ZnAl6SnN8 (Pm), under uniaxial strain of -3% in the [010] direction
functional: DFT-PBE
cell parameter a: 5.193 Å
cell length b: 6.182 Å
c: 5.590 Å
volumetric mass density: 4.239 g/cc
nearest-neighbor distance averaged over all atoms: 1.902 Å
smallest first-neighbour distance of aluminum: 1.857 Å

SnSi11 (Cm), -1.5% biaxial strain in the (001) plane
functional: DFT-PBEsol
cell parameter a: 20.00 Å
cell length b: 3.846 Å
c: 6.818 Å
volumetric mass density: 2.860 g/cc
nearest-neighbor distance averaged over all atoms: 2.348 Å
smallest first-neighbour distance of tin: 2.490 Å

TaPtSe4 (C2/c), under uniaxial strain of -0.75% in the [010] direction
functional: PBE+D3(BJ)
cell parameter a: 11.68 Å
cell length b: 6.976 Å
c: 6.277 Å
volumetric mass density: 8.996 g/cc
nearest-neighbor distance averaged over all atoms: 2.512 Å
smallest first-neighbour distance of selenium: 2.494 Å

calcium phosphide (P-3m1), under uniaxial strain of -2% in the [11-20] direction
functional: DFT-PBEsol
cell parameter a: 4.670 Å
c: 6.801 Å
volumetric mass density: 2.374 g/cc
nearest-neighbor distance averaged over all atoms: 2.844 Å
smallest first-neighbour distance of calcium: 2.786 Å
maximum first-shell bond length around calcium: 3.539 Å
measured: unstrained Ca3P2 (trigonal, R3m): density 2.51 g/cm³

ordered Ge0.5Si0.5O2 (P21), (100) biaxial strain, ε = -2.4%
functional: DFT-PBE
cell parameter a: 5.084 Å
cell length b: 4.977 Å
c: 6.964 Å
volumetric mass density: 3.104 g/cc
strain perpendicular to the (100) plane: 0.397 %

Ge2SiC3 (P3m1)
functional: DFT-r2SCAN
cell parameter a: 3.178 Å
c: 8.004 Å
volumetric mass density: 4.965 g/cc
nearest-neighbor distance averaged over all atoms: 1.816 Å

Pt2SnTe6 (P-3m1), under uniaxial strain of -2% in the [1-100] direction
functional: PBE+D3(BJ)
cell parameter a: 4.036 Å
c: 16.28 Å
volumetric mass density: 9.087 g/cc
nearest-neighbor distance averaged over all atoms: 2.789 Å
smallest first-neighbour distance of tin: 2.989 Å
maximum first-shell bond length around tin: 2.994 Å

IrNiSi4 (R-3m), under 2.5 GPa pressure
functional: DFT-PBEsol
cell parameter a: 3.903 Å
c: 19.15 Å
volumetric mass density: 7.163 g/cc
nearest-neighbor distance averaged over all atoms: 2.354 Å
mean Ir-site bond distance (CN = 8): 2.424 Å

Os2P2NCl (Pc), under uniaxial strain of -0.75% in the [010] direction
functional: DFT (LDA)
cell parameter a: 5.576 Å
cell length b: 5.556 Å
c: 5.602 Å
volumetric mass density: 10.02 g/cc
nearest-neighbor distance averaged over all atoms: 2.090 Å
smallest first-neighbour distance of chlorine: 2.254 Å

Al4O5 (Cmcm), under 10 GPa pressure
functional: DFT-PBEsol
cell parameter a: 2.953 Å
cell length b: 9.852 Å
c: 11.91 Å
volumetric mass density: 3.602 g/cc
nearest-neighbor distance averaged over all atoms: 1.801 Å
smallest first-neighbour distance of aluminum: 1.743 Å

B2 cesium auride, under 4 GPa pressure
functional: DFT-r2SCAN
cell parameter a: 4.032 Å
volumetric mass density: 8.359 g/cc
nearest-neighbor distance averaged over all atoms: 3.492 Å
smallest first-neighbour distance of cesium: 3.492 Å
maximum first-shell bond length around cesium: 3.492 Å
volume change: -16.47 %
measured: CsAu (CsCl type, Pm-3m) at ambient pressure: density 7.065 g/cm³; CsAu (Pm-3m) at ambient pressure: a = 4.263 Å (X-ray diffraction)

lithium manganese(III) oxide (Fddd)
functional: PBE+U
cell parameter a: 8.074 Å
cell length b: 8.117 Å
c: 9.383 Å

Al2Ga4P3As3 (P1), under uniaxial strain of -3% in the [010] direction
functional: DFT-r2SCAN
cell parameter a: 6.816 Å
cell length b: 6.612 Å
c: 6.859 Å
volumetric mass density: 4.246 g/cc
nearest-neighbor distance averaged over all atoms: 2.372 Å
smallest first-neighbour distance of arsenic: 2.401 Å

2H-tin disulfide, under uniaxial strain of -3% in the [11-20] direction
functional: PBE+D3(BJ)
cell parameter a: 3.662 Å
c: 5.856 Å
volumetric mass density: 4.549 g/cc
nearest-neighbor distance averaged over all atoms: 2.561 Å
smallest first-neighbour distance of tin: 2.561 Å
maximum first-shell bond length around tin: 2.599 Å
measured: unstrained SnS2 (hexagonal, P-3m1): density 4.5 g/cm³; unstrained SnS2 (trigonal, P-3m1): a = 3.64, c = 5.87 Å

CaCuSnO4 (I4mm), under 3 GPa pressure
functional: DFT-PBEsol
cell parameter a: 3.748 Å
c: 11.36 Å
volumetric mass density: 5.958 g/cc
nearest-neighbor distance averaged over all atoms: 2.033 Å
smallest first-neighbour distance of oxygen: 1.879 Å
maximum first-shell bond length around oxygen: 2.286 Å

hafnium oxide (P42/nmc), (001) biaxial strain, ε = +3%
functional: DFT-PBEsol
cell parameter a: 3.659 Å
c: 5.078 Å
volumetric mass density: 10.28 g/cc
nearest-neighbor distance averaged over all atoms: 2.085 Å
smallest first-neighbour distance of oxygen: 2.085 Å
maximum first-shell bond length around oxygen: 2.642 Å
measured: unstrained HfO2 (phase not stated): density 10.1 g/cm³

ordered Mg0.5Zn0.5O (Cm)
functional: DFT-r2SCAN
cell parameter a: 5.635 Å
cell length b: 9.758 Å
c: 5.162 Å
volumetric mass density: 4.271 g/cc
nearest-neighbor distance averaged over all atoms: 1.966 Å
β (conventional cell): 90.01 degrees

ordered GaSe0.25S0.75 (Pm)
functional: DFT-PBEsol
remark: doubtful
cell parameter a: 5.395 Å

TaNbCN (Pmm2)
functional: DFT-PBEsol
cell parameter a: 2.852 Å
cell length b: 2.976 Å
c: 5.160 Å
volumetric mass density: 11.37 g/cc
nearest-neighbor distance averaged over all atoms: 2.219 Å
smallest first-neighbour distance of nitrogen: 2.226 Å

Co5Ge2Si3 (P4/mmm), +1% biaxial strain in the (001) plane
functional: DFT-PBE
cell parameter a: 2.818 Å
c: 14.60 Å
volumetric mass density: 7.507 g/cc
nearest-neighbor distance averaged over all atoms: 2.432 Å
smallest first-neighbour distance of germanium: 2.529 Å
maximum first-shell bond length around germanium: 3.114 Å

In2PSb (R-3m)
functional: DFT-PBE
cell parameter a: 4.003 Å
c: 21.67 Å
volumetric mass density: 6.335 g/cc
nearest-neighbor distance averaged over all atoms: 2.855 Å

TaMoS2Se2 (P-6m2), (0001) biaxial strain, ε = +2.4%
functional: PBE+D3(BJ)
cell parameter a: 3.369 Å
c: 12.21 Å
volumetric mass density: 6.902 g/cc
nearest-neighbor distance averaged over all atoms: 2.513 Å
smallest first-neighbour distance of molybdenum: 2.544 Å
maximum first-shell bond length around molybdenum: 2.544 Å

AlBP2 (P3m1)
functional: DFT-r2SCAN
cell parameter a: 3.508 Å
c: 17.93 Å
volumetric mass density: 2.599 g/cc
nearest-neighbor distance averaged over all atoms: 2.100 Å
smallest first-neighbour distance of boron: 1.982 Å
maximum first-shell bond length around boron: 2.123 Å

NbMoAl4 (F222), under 15 GPa pressure
functional: DFT-PBE
cell parameter a: 4.893 Å
cell length b: 8.086 Å
c: 8.900 Å
volumetric mass density: 5.599 g/cc
nearest-neighbor distance averaged over all atoms: 2.625 Å
smallest first-neighbour distance of molybdenum: 2.629 Å